In experiments on WSSe (alloy, P63/mmc), the optical gap is 1.77 eV (1 layer, micro-photoluminescence peak). Calculations on hexagonal WSSe (P-6m2) with DFT (LDA) yield a calculated smallest direct gap of 1.074 eV.

Calculations on trigonal CdBe7S5Se3 (P3m1) with DD-r2SCANH yield a calculated smallest direct gap of 3.514 eV.

Calculations on orthorhombic ordered Sn0.2Si0.8 (Imm2) (lattice parameters set to GeSi4 values) with hybrid DFT (HSE06) yield a calculated smallest direct gap of 0.730 eV.

Calculations on monoclinic ordered Ga0.4Al0.6As (C2) with DD-RSH-CAM yield a calculated smallest direct gap of 2.237 eV.

With hybrid DFT (HSE06), we obtain for PbGe2Br6 (C2/m) a calculated smallest direct gap of 3.036 eV.

Calculations on orthorhombic InGa5P6 (indium gallium phosphide) (Pmm2) with hybrid DFT (HSE06) yield a calculated smallest direct gap of 2.204 eV.

With DFT (LDA), we obtain for orthorhombic ordered Al0.5In0.5P0.25As0.25Sb0.5 (Fmm2) (uniaxial strain ε = +2% along [100]) a calculated smallest direct gap of 0.248 eV.

Calculations on tetragonal ordered Hg0.2Zn0.8Te (I-4m2) (under 4 GPa) with DFT (r2SCAN) yield a calculated smallest direct gap of 1.434 eV.

With GW (G₀W₀@HSE06), we obtain for rhombohedral Cu3TaS3Te (R3m) (sheared by +3.38% between the [0001] and [1-100] axes) a calculated smallest direct gap of 3.291 eV.

In the lab, unstrained YVO4 (I41/amd) shows a band gap of 3.8 eV. With hybrid DFT (HSE06), we obtain for zircon-type YVO4 (uniaxial strain ε = +1.5% along [001]) a calculated smallest direct gap of 4.390 eV.

With M05-2X, we obtain for trigonal RaSr2Se3 (radium strontium selenide) (P-3m1) ((11-20)-plane biaxial strain: -1%) a calculated smallest direct gap of 5.655 eV.

Calculations on Na2K3Br5 (C2/m) with hybrid DFT (HSE06) yield a calculated smallest direct gap of 5.404 eV.

With AK13, we obtain for tetragonal ordered Si0.125Ge0.875 (P-4m2) (under 4 GPa) a calculated smallest direct gap of 1.332 eV.

Calculations on tetragonal CsRbS (cesium rubidium sulfide) (P4_2/mmc) with DSH yield a calculated smallest direct gap of 4.071 eV.

With DFT (LDA), we obtain for tetragonal ordered Mg0.5Cd0.25Zn0.25O (P-4m2) ((001)-plane biaxial strain: +2%) a calculated smallest direct gap of 1.472 eV.

Calculations on HfZrTiS6 (Cm) (-1.2% uniaxial strain along [010]) with HSE06+D3(BJ) yield a calculated smallest direct gap of 1.326 eV.